Simulation summary

[PBEsol] SbCrO3 [P4mm], at 6 GPa: cell length a = 3.759 angstrom, c = 3.939 angstrom, crystal density = 6.617 g/cm³, mean nearest-neighbour distance = 1.961 angstrom, average distance from the Sb site to its 4 nearest neighbors = 2.268 angstrom
[PBE] tetragonal Ca2MnIn8 [P4/mmm, no. 123]: cell length a = 4.754 angstrom, c = 12.36 angstrom
[PBE] Ga3PSb2 [P3m1]: cell length a = 4.216 angstrom, c = 20.88 angstrom, crystal density = 4.998 g/cm³, mean nearest-neighbour distance = 2.543 angstrom, shortest center-to-vertex distance in the Sb coordination polyhedron = 2.623 angstrom, largest Sb–ligand distance in the first coordination shell = 2.704 angstrom
[PBE] rhombohedral ordered CoGe0.25Si0.75 [R3, no. 146], pressure: 7.5 GPa: cell length a = 6.251 angstrom, c = 7.715 angstrom, crystal density = 7.491 g/cm³, mean nearest-neighbour distance = 2.313 angstrom, shortest center-to-vertex distance in the Ge coordination polyhedron = 2.349 angstrom, largest Ge–ligand distance in the first coordination shell = 2.754 angstrom
[PBEsol] orthorhombic Ag3Sn, biaxially strained by -1.6% in the (001) plane: cell length a = 4.711 angstrom, unit cell dimension b = 5.836 angstrom, c = 5.216 angstrom, crystal density = 10.24 g/cm³, mean nearest-neighbour distance = 2.901 angstrom, shortest center-to-vertex distance in the Ag coordination polyhedron = 2.894 angstrom [measured: Ag3Sn (Pmmn): a = 4.78, b = 5.968, c = 5.184 Å (diffraction, on the paper's own axes); unstrained Ag3Sn (Pmmn): density 9.83 g/cm³ (aged filings)]
[PBEsol] InGaS3 [R32]: cell length a = 6.364 angstrom, c = 17.04 angstrom, crystal density = 4.681 g/cm³, mean nearest-neighbour distance = 2.474 angstrom, shortest center-to-vertex distance in the Ga coordination polyhedron = 2.420 angstrom, largest Ga–ligand distance in the first coordination shell = 2.530 angstrom
[PBEsol] tetragonal K2ZrWO6 [P4/mmm, no. 123]: cell length a = 4.021 angstrom, c = 8.151 angstrom, crystal density = 5.662 g/cm³, mean nearest-neighbour distance = 2.128 angstrom
[PBEsol] orthorhombic Si2GeO6 [C222, no. 21], biaxially strained by -1.6% in the (001) plane: cell length a = 5.061 angstrom, unit cell dimension b = 8.902 angstrom, c = 5.781 angstrom, crystal density = 2.866 g/cm³, mean nearest-neighbour distance = 1.627 angstrom, shortest center-to-vertex distance in the Ge coordination polyhedron = 1.728 angstrom